Simulation summary

* Sr8SnPbO12 in R-3: DFT-PBEsol ΔEf -2.49 eV/atom
* Hf2ZrSeTe5 in P3m1: HSE06+D3(BJ) ΔEf -1.10 eV/atom
* MgMnHfSe4 in Imma, Bi substituting for Mn, 1 in 4: DFT-PBEsol substitution energy 0.30 eV
* ScTaO4 in P2_1: DFT-PBEsol Voigt–Reuss–Hill shear modulus 99.59 GPa, Hill Young's modulus EH 256.6 GPa, ν (Hill average) 0.288, longitudinal wave velocity of the polycrystalline aggregate 6.712 km s⁻¹, polycrystalline transverse sound velocity 3.663 km s⁻¹
* Fr2RbSb (0001) surface in P6_3/mmc, d_slab = 6.0 Å: HISS theoretical minimum direct band gap 0.857 eV
* CoCu4, (0001) film, about 10 Å thick ({111} on the underlying cubic axes), with Fe for the outermost Cu: HSE03 total magnetic moment per atom 1.61 μB per atom
* NbGe2 in P3_212, Mn-for-Nb substitution, 1/9 substitution: DFT-PBEsol electronic density of states near the Fermi level (within about 0.4 eV) 0.388 states/eV per atom, spin polarisation in the vicinity of the Fermi level 1.10 %, largest local spin magnetic moment μ_spin 2.266 μ_B
* 6R-TaSe2 in R3m: r2SCAN+rVV10 a-axis lattice constant 3.470 angstrom, cell parameter along the c axis 37.95 angstrom [experiment: a = 3.46 Å (6R)]
* orthorhombic TiNiSi in Pnma: DFT (LDA) electronic density of states near the Fermi level (within about 0.4 eV) 0.547 states/eV per atom
* IrRhZnSi (110) surface in F-43m, d_slab = 10.4 Å: DFT-PBEsol electronic density of states near the Fermi level (within about 0.2 eV) 0.382 states/eV per atom
* IrNi3Se8 in P-3m1, sheet, 1 layer: r2SCAN+rVV10 energy of cleavage 0.61 J m-2
* Hf3PtCu2Zn3 in P-62m, (10-10) surface, 5.9 Å film: DFT-PBEsol E_surf 2.32 J m-2
* Ni3Zn4 in P63/m: DFT-HSE06 electronic density of states near the Fermi level (within about 0.4 eV) 0.347 states/eV per atom
* V3CrMn in Cmcm: DFT-PBEsol Debye temperature (elastic) 516.5 K
* RhCo8S8 in I4/mmm, Mn substituting for Co, 1 in 16: DFT-r2SCAN (remark: doubtful: the cells may be in different spin or electronic states, so their differences needn't come from the stated change) electronic density of states near the Fermi level (within about 0.4 eV) 0.429 states/eV per atom
* Mg2Pb2SnS5 (11-20) surface in R3m, d_slab = 5.9 Å: DFT-HSE06 IP 4.91 eV
* RuWO5 in Amm2, Se substituting for O (next to 2 Ru and 1 W), 1 in 20: HSEsol (remark: doubtful: the cells may differ in a second way, such as a distortion that only some of them made, so their differences needn't come from the stated change) electronic density of states near the Fermi level (within about 0.4 eV) 0.083 states/eV per atom
* LaPtSi2 in Cmcm: DFT-r2SCAN electronic density of states near the Fermi level (within about 0.4 eV) 0.335 states/eV per atom
* SnGe3SeSTe2 in Pm: DFT-PBEsol mixing enthalpy with respect to R3m SnGe3Se2Te2 and R3m SnGe3S2Te2 4.738 meV/atom
* MgZr4Zn (110) surface in P4/mmm, d_slab = 4.4 Å: DFT (LDA) work function Φ 3.22 eV
* Pd5Ni7 in Cmmm: DFT-PBEsol ρ 10.61 g/cm3, average nearest-neighbor distance ⟨dNN⟩ 2.505 angstrom, a-axis lattice constant 5.226 angstrom, lattice constant b 15.75 angstrom, cell parameter along the c axis 3.588 angstrom, mean bond length at the Pd site for 12-fold coordination 2.626 angstrom
* TaRh (100) surface in Pmma, d_slab = 6.8 Å: PBEsol+SOC electronic density of states near the Fermi level (within about 0.2 eV) 1.232 states/eV per atom
* Ga4PSb3 in R3m, In-for-Ga substitution (site 1 of 4), 1/16 substitution: DFT-r2SCAN electronic density of states near the Fermi level (within about 0.4 eV) 0.046 states/eV per atom
* YTaN2O in Pmc21, neutral O vacancy, 40-atom cell: DFT (LDA) theoretical maximum bandgap in the neighbourhood of the Fermi energy 1.285 eV, theoretical highest occupied to lowest unoccupied eigenvalue gap 0.668 eV [experiment: undoped YTaN2O (alloy, Pnma): band gap 2.1 eV (diffuse reflectance)]